Calculations on InHg2AgSe4 (space group I-42m) with DFT (r2SCAN) yield a mass per unit volume of 6.771 g/cm^3, an average distance from each atom to its closest neighbor of 2.633 Å, a lattice parameter a of 6.165 Å, a c-axis lattice parameter of 12.13 Å and an average Hg-site bond length (4 nearest neighbors) of 2.681 Å.
With DFT (PBEsol), we obtain for PtCa2O4 (space group Pbam) (remark: without LO-TO splitting) a highest optical phonon frequency at Γ of 591 cm⁻¹.
With DFT (r2SCAN), we obtain for Cd5S4Se (space group R3m) (pressure: 2 GPa) an atomic volume of 25.2 Å³/atom.
Calculations on Ru3TiC (space group Pm-3m) (at the lattice parameters of ZrRu3C) with hybrid DFT (HSE06) yield a frequency of the lowest Γ-point optical mode (negative values denote imaginary frequencies) of 30.57 cm⁻¹.
With hybrid DFT (HSE06), we obtain for PtPdNb (space group I4mm) (remark: doubtful: differences from other cells or methods may come from unequal k-meshes, smearings or other settings; without LO-TO splitting) a highest optical phonon frequency at Γ of 207 cm⁻¹.
Experimentally, V2Ba3O8 (R-3m) has a volume of 15.70 Å³/atom (diffraction). With PET-MAD-S 1.6 (machine-learned potential), we obtain for palmierite-type V2Ba3O8 an atomic volume of 15.8 Å³/atom.
With hybrid DFT (HSE06), we obtain for ZnLiPO4 (space group I-4) a frequency of the lowest Γ-point optical mode (negative values denote imaginary frequencies) of 176.5 cm⁻¹.
With DFT (LDA), we obtain for Y2BaO4 (space group Cmcm) (at the lattice parameters of BaLa2O4) a computed minimum direct band gap of 3.018 eV.